First-principles data

Q: What does r²SCAN give for orthorhombic Dy$_2$ZrS$_5$ (Pnma) (remark: 4f levels left out)?
A: The calculated band gap is 1.53 eV.

Task: estimate the HSE result for rhombohedral Li$_6$BiSb (R$\bar{3}$m).
Answer: calculated band gap 0.95 eV

Task: estimate the HSE result for tetragonal Ba$_3$Gd$_2$O$_7$ (I4/mmm).
Answer: calculated band gap 0.00 eV

Q: What does HSE give for CaPbGeO5 (C2/c)?
A: The calculated band gap is 2.95 eV.

Q: What does HSE give for monoclinic Tl$_2$PdCr$_2$S$_6$ (C2/m)?
A: The calculated band gap is 0.87 eV.

Q: What does GW (G0W0@r2SCAN) give for orthorhombic AgHg$_2$BS$_4$ (Pmn2$_1$)?
A: The calculated band gap is 1.64 eV.

Q: What does HSE give for RaSiO3 (P212121)?
A: The calculated band gap is 5.76 eV.

Task: estimate the HSE result for trigonal CuNiInF$_6$ (P$\bar{3}$1c).
Answer: calculated band gap 1.47 eV

Q: What does HSE give for BaSn2S5 (Pccn)?
A: The calculated band gap is 2.50 eV.
When BaSn2S5 (orthorhombic) is measured, the band gap is 2.35 eV (single crystal, approximate value).

Q: What does HSE give for monoclinic LiAcPuO$_5$ (C2/c)?
A: The calculated band gap is 2.72 eV.

Q: What does r²SCAN give for tetragonal La$_8$Po$_3$O$_8$Se (P4/mmm)?
A: The calculated band gap is 1.95 eV.

Task: estimate the r2SCAN+rVV10 result for cubic NpSb (Fm$\bar{3}$m).
Answer: calculated band gap 0.00 eV

Q: What does HSE give for NaPbPdO4 (C2/c)?
A: The calculated band gap is 1.68 eV.

Task: estimate the r²SCAN result for Ti2GaGe3 (Amm2).
Answer: calculated band gap 0.00 eV

Q: What does HSE give for cubic TlCeF$_6$ (Fm$\bar{3}$m)?
A: The calculated band gap is 1.10 eV.

Q: What does HSE give for CaYSe2F (P4/nmm)?
A: The calculated band gap is 0.48 eV.

Q: What does r2SCAN+U give for orthorhombic KY$_2$MnO$_5$ (Immm)?
A: The calculated band gap is 0.87 eV.

Q: What does HSE give for triclinic Ag$_2$BiS$_3$ (P$\bar{1}$)?
A: The calculated band gap is 0.00 eV.

Task: estimate the r2SCAN+rVV10 result for triclinic C$_{15}$H$_{15}$MnN$_5$O$_4$ (P$\bar{1}$).
Answer: calculated band gap 2.01 eV

Q: What does r²SCAN give for orthorhombic TmPdGe (Imm2) (remark: 4f levels left out)?
A: The calculated band gap is 0.00 eV.

Task: estimate the HSE result for monoclinic C$_3$H$_8$INO$_2$ (P2$_1$/c).
Answer: calculated band gap 5.01 eV

Task: estimate the HSE result for BaY2S4 (Cmcm).
Answer: calculated band gap 2.19 eV

Task: estimate the HSE result for monoclinic C$_5$H$_3$Cl$_2$HgI$_2$N (C2/c).
Answer: calculated band gap 3.14 eV

Task: estimate the HSE result for tetragonal CdZn$_4$Se$_5$ (I$\bar{4}$m2).
Answer: calculated band gap 2.11 eV
Experiment gives Cd0.2Zn0.8Se (alloy, zincblende, F-43m) a band gap of 2.37 eV (film, 300 K, spectroscopic ellipsometry).